We ran DFT-LDA on CaCeCuO4 (Aem2) (-0.5% biaxial strain in the (001) plane) and found that its lattice constant a is 5.436 Å, its lattice constant b is 5.064 Å, its lattice constant c is 12.06 Å, its density is 6.154 g/cm³, its mean distance to the nearest neighbour is 2.030 Å and its shortest distance from Ca to its first shell of neighbours is 2.208 Å.
When SrPbTiSnS6 (F-43m) is calculated with MACE-MPA-0 (machine-learned potential), the energy of formation is -0.76 eV per atom.
We ran DFT-LDA on alpha-GeTe (at 6 GPa) and found that its volume is 23.2 Å³ per atom. In experiments on GeTe (Fm-3m) at ambient pressure, the volume is 26.81 Å³/atom (diffraction).
When ordered Sn0.5Ge0.5 (Imm2) is calculated with LAK, the density of states within about 0.2 eV of the Fermi level is 0.032 states/eV per atom.
When ordered Sn0.5Ge0.5O2 (Cmmm) (+1.5% uniaxial strain along [010], other dimensions held) is calculated with DFT (PBE), the lowest optical phonon at the zone centre (negative if imaginary) is 123.3 cm⁻¹.
We ran DFT (PBE) on ordered Mg0.25Cd0.25Zn0.5O (Amm2) and found that its bulk modulus is 104 GPa.
We ran HSE06@PBE on Rb3TaNb2O9 (Cm) (on the lattice of K3TaNb2O9) and found that its theoretical smallest direct gap is 4.118 eV.
We ran DFT (PBEsol) on Li3Ag3PAs (P3m1) (+0.5% uniaxial strain along [0001]) and found that its theoretical band gap is 0.00 eV.